DFT results

Within the study of a defect (r2SCAN, against HSE06's band edges), interstitial Co in PbS2 in I4/mcm is found to have a defect formation energy at mid-gap under the most favorable growth conditions of 2.49 eV and an interstitial formation energy at mid-gap (elemental reference) of 1.10 eV. Within r2SCAN+rVV10, against HSE06's band edges, a boron-for-carbon substitution in AlC$_{3}$NS$_{2}$Cl$_{5}$ in P$\bar{1}$ is found to have an ionisation energy of the defect's deepest level with respect to the closer band edge of 0.16 eV and a donor ionisation energy (E$_{C}$ − E$_{D}$) of 1.24 eV. the (20$\bar{2}$1) Zr$_{3}$AlN$_{2}$ surface in P6$_{3}$/mmc was studied in DFT-r2SCAN, where its γ$_{surf}$ equals 1.78 J/m². Within r2SCAN+rVV10, YEu$_{2}$ in I4/mmm is found to have an elastic shear modulus of 14 GPa and a Young's modulus of 34 GPa. Within DFT-r2SCAN, DyZnAsO in P4/nmm is found to have a m$_{h}$* along the heaviest direction of 1.81 m₀, a VB1–VB2 splitting at the VBM of 0.66 eV, a minimum VB1–VB2 splitting over states near the VBM of 0.00 eV and an abs(E$_{v}$↑ − E$_{v}$↓) of 0.00 eV. Within DFT-r2SCAN, Zn$_{12}$Ca in I4/mmm (nonmagnetic calculation) is found to have a computed bandgap energy of 0.00 eV. the (110) CuNa$_{2}$Sb surface in Cmcm was studied in r2SCAN+rVV10, where its γ$_{surf}$ equals 0.48 J/m². ottemannite tin sesquisulfide was studied in HSE06+D3, where its average volume per atom equals 22.3 Å3/atom. In experiments on Sn2S3 (Pnma), the volume is 23.28 Å³/atom (diffraction). Within r2SCAN+rVV10, the (001) barium hexafluoroarsenate surface in P$\bar{4}$m2 is found to have a depth of the conduction band minimum below the vacuum level in semilocal DFT of 4.33 eV and an ionization potential (semilocal DFT) of 11.00 eV. Within r2SCAN+DMFT at 600 K with U = 8.1 eV and a fixed double counting, paramagnetic, SrCoO3 in C2/m (u: 8.1, double counting: fixed, kelvin: 600) is found to have a paramagnetic DMFT band gap of 0.0 eV, a largest screened local moment along one axis from paramagnetic DMFT of 0.81 μB and a maximum DMFT instantaneous local moment √⟨m_z²⟩ of 1.53 μB. Within r2SCANh, BaMg8Zn15S24 in P1 is found to have a net magnetization of 0.00 μB per atom. Within DFT-HSE06, the neutral oxygen vacancy in scheelite-type strontium molybdate (O-rich) is found to have an E$_{f}$ of 5.02 eV. Within DFT-r2SCAN, Ni$_{2}$CoTi in P4/mmm is found to have a largest atomic magnetic moment of 0.95 μB, a μ$_{0M}$ of 0.22 T, a Fermi-level spin polarization magnitude of 87 % and a magnetic energy difference ΔE = E$_{other}$ − E$_{FM}$ (lowest-energy other order) of 58 meV per magnetic atom. Within r2SCAN+rVV10, SrAl(HAsO4)(AsO4)·2H2O in P21 is found to have a ΔE$_{f}$ of -1.77 eV atom⁻¹. IrHf$_{3}$ in I$\bar{4}$2m (compare: mixture) was studied in PBEsol against the same mixture relaxed again, where its ΔE vs. competing-phase mixture (PBEsol) equals 2 meV/atom. Within DFT-r2SCAN, interstitial Al in Ni4B3 in Pnma is found to have a change in total magnetic moment of the cell on adding one Al atom of 0.00 μB. Within DFT-r2SCAN, Lu$_{16}$V$_{15}$O$_{64}$P in I$\bar{4}$m2 is found to have an average volume per atom of 12.7 Å3/atom. Within r2SCAN+rVV10, Ba2NCl in R-3m is found to have an elastic shear modulus of 21 GPa and a Young's modulus of 55 GPa. Ba$_{5}$Sb$_{2}$O$_{2}$ in Cc was studied in DD-r2SCANH with spin-orbit coupling, where its lowest direct band-to-band transition energy minus band gap in DD-r2SCANH equals 0.06 eV. Ir$_{2}$Nb$_{2}$Ca in I4/mmm was studied in r2SCAN+rVV10, where its bulk elastic modulus equals 162 GPa. the (103) Sn$_{2}$NaS$_{3}$ surface in Immm was studied in RPBE, where its γ$_{surf}$ equals 0.08 J/m². Within r2SCAN+rVV10, Sn$_{16}$In$_{31}$NbS$_{16}$ in P2 (remark: the magnetic order is undecided) is found to have a net magnetization of 0.03 μB per atom. Ti$_{2}$Ge in I4/mmm was studied in r2SCAN+rVV10, where its ΔE$_{f}$ equals -0.67 eV atom⁻¹. La2Si3O9 in P-1 was studied in DD-r2SCANH with spin-orbit coupling, where its computed bandgap energy equals 8.11 eV.